Compound; Symmetry; Theory; Elastic modulus C44 [GPa]; ν_VRH; Longitudinal wave speed cL in a polycrystal [km s⁻¹]; Transverse wave speed cT in a polycrystalline solid [km s⁻¹]; Debye temperature from elastic constants [K]; lab value
AgCaAs; P63/mmc; MACE-MPA-0 (machine-learned potential); 25.19; 0.283; 3.974; 2.187; 256.3; AgCaAs (P-62m): Debye temperature 278 K (single crystal, calorimetric, low-temperature Cp/T fit with T^3 and T^5 terms)
ReRh; P4/mmm; PET-OMAD-S (machine-learned potential); 213.2; 0.262; 5.743; 3.260; 448.4; -